NiO (Fm-3m): theory against experiment

Lattice thermal conductivity at 300 K
- calculated, r2SCAN+U: 42 W/(m K)
- experiment: 20 W/(m K) (thermal conductivity, ceramic, 300 K, 11.5% porosity)
- experiment: 45 W/(m K) (thermal conductivity, 298 K)
- experiment: 30 W/(m K) (thermal conductivity, 300 K)
- experiment: 0.37 W/(cm K), or 37 W/(m K) (thermal conductivity, single crystal, 310 K)

Transverse speed of sound
- calculated, vdW-DF-cx: 3.33 km/s
- calculated, vdW-DF3-opt2: 3.36 km/s
- calculated, DFT (LDA): 3.2 km/s
- calculated, BEEF-vdW: 3.42 km/s
- calculated, PBE+U: 3.83 km/s
- calculated, optB86b-vdW: 3.36 km/s
- calculated, DFT-r2SCAN: 3.83 km/s
- calculated, PET-MAD-S 1.6 (machine-learned potential): 2.619 km/s
- calculated, revPBE: 3.31 km/s
- calculated, MACE-MPA-0 (machine-learned potential): 4.249 km/s
- calculated, DFT-PBE: 3.33 km/s
- calculated, optB88-vdW: 3.43 km/s
- calculated, DFT-PBEsol: 3.28 km/s
- calculated, AM05: 3.19 km/s
- experiment: 3.68 km/s (293 K)
- experiment: 3.65 km/s (298 K)

Electronic dielectric constant
- calculated, r2SCAN+U with independent particles and HSE06's gap, on the r2SCAN+U structure: 4.78
- calculated, r2SCAN+U with independent particles and r2SCAN+U's gap, on the r2SCAN+U structure: 5.34
- calculated, PBE0: 5.05
- calculated, BLYP: 16.4
- calculated, DFT-HSE06: 5.11
- calculated, DFT (LDA): 38
- calculated, r2SCAN+U with independent particles and r2SCAN+U's gap: 5.34
- calculated, revPBE: 15.4
- calculated, DFT-PBE: 16.9
- calculated, PBE+U: 5.57
- calculated, B3LYP: 5.57
- calculated, r2SCAN+U with independent particles and G0W0's gap, on the r2SCAN+U structure: 5.26
- calculated, DFT-PBEsol: 22.3
- calculated, PBEsol+U: 5.8
- experiment: 5.4